DFT results

PBE0@PBE gives a neutral hydrogen interstitial defect (Hᵢ) in YLiNCl in R3m (cell size N_atoms = 28) a theoretical largest gap near E_F of 3.834 eV, a theoretical E_LUMO − E_HOMO of 1.530 eV, a net spin magnetization integrated over the cell of 1 μ_B and a maximum local spin moment of 0.106 μ_B. hybrid DFT (HSE06) gives a neutral Cd vacancy (next to 1 S and 3 Te) in Cd2STe in R3m (28-atom cell) a theoretical largest gap near E_F of 0.499 eV, a theoretical E_LUMO − E_HOMO of 0.445 eV and a maximum local spin moment of 0.282 μ_B. r2SCAN0 gives N substituting for O (next to 2 Sc) in ScPb2NbO6 in Amm2 (8.33% N) (remark: doubtful) a theoretical largest gap near E_F of 2.006 eV. Experimentally, undoped ScPb2NbO6 (alloy, Pm-3m) has a band gap of 3.2 eV (optical absorption edge). HSE03 predicts that neutral rubidium on the cesium site (RbCs) (site 2 of 2) in RbCs₃Cl₄ in Cmmm (cell size N_atoms = 32) has a theoretical largest gap near E_F of 5.975 eV and a theoretical E_LUMO − E_HOMO of 5.975 eV. PW91 predicts that HfZn₂O₄ in Fd-3m has a theoretical largest gap near E_F of 2.570 eV and a theoretical E_LUMO − E_HOMO of 2.570 eV. PBE+D3 predicts that indium-site cadmium (CdIn) in Ga₃InTe₂Se₂ in P3m1 (on 1 of 4 sublattice sites) has a theoretical largest gap near E_F of 0.296 eV and a theoretical E_LUMO − E_HOMO of 0.000 eV. PBEsol0 predicts that TaNbO5 in Immm has a theoretical largest gap near E_F of 3.862 eV and a theoretical E_LUMO − E_HOMO of 3.862 eV. PBE+D3(BJ) predicts that ZnSn₃O₄ in Pmm2 has a theoretical largest gap near E_F of 0.599 eV and a theoretical E_LUMO − E_HOMO of 0.599 eV. hybrid DFT (HSE06) predicts that Al₄P₃As in I-42m (-0.5% biaxial strain in the (001) plane) has a theoretical largest gap near E_F of 2.057 eV and a theoretical E_LUMO − E_HOMO of 2.057 eV. DFT (r2SCAN) predicts that LiCrO2 in C2/m has a theoretical largest gap near E_F of 2.693 eV and a theoretical E_LUMO − E_HOMO of 2.693 eV. HSE06@PBE predicts that GeSiC₂ in P6₃mc has a theoretical largest gap near E_F of 3.271 eV and a theoretical E_LUMO − E_HOMO of 3.271 eV. hybrid DFT (HSE06) predicts that a neutral Cr vacancy (6-fold site) in a sheet of Cr3AlO4Cl4 (24-atom cell) (remark: doubtful) has a theoretical largest gap near E_F of 0.896 eV.